DFT results

formula, space group, system, functional, result, experiment
orthorhombic ordered W₀.₂₅Mo₀.₇₅S₂, "Imm2, no. 44", applied [100]–[001] shear of +5.4%, DFT-PBE, calculated minimum direct band gap 1.466 eV, -
Si-III, -, -, DFT (LDA), mean atomic volume 17.8 A^3/atom, volume 18.26 Å³/atom (diffraction)
orthorhombic BaPbTi₂O₆, "Amm2, no. 38", "biaxial ε_∥ = +1.5%, (001) plane", PET-OMAD-S+D3(BJ) (machine-learned potential), strain-induced change in total energy 5.734 meV atom⁻¹; mean in-plane stress σ_∥ (positive = tensile) 4.890 GPa, -
alpha-Sn, -, "biaxial ε_∥ = +0.5%, (111) plane", RPBE, density of states N(E) averaged over approximately E_F ± 0.2 eV 0.042 states/eV per atom, -